Task: estimate the DFT-HSE06 result for a neutral Sr-site vacancy (VSr) in Al₄Ga₃ZnSr₂ in #115 (40-atom supercell).
Answer: electronic DOS in a window of about ±0.4 eV centered on the Fermi energy 0.245 states/eV per atom

Task: estimate the DFT-PBEsol result for the MnAuCs₂Br₆(100) surface in #139 (film thickness 11.6 Å).
Answer: surface energy σ 0.1 J m⁻²

When BaMgSi (P4/nmm) is measured, the volume is 27.88 Å³/atom (diffraction).
Task: estimate the DFT-PBEsol result for BaMgSi in Pnma.
Answer: cell volume per atom 27 A^3/atom

Q: What does DFT-HSE06 give for an Au atom occupying a B lattice site (AuB) in AgBC₄N₄ in #215 (1-in-4 replacement)?
A: The substitution energy is 3.6 eV.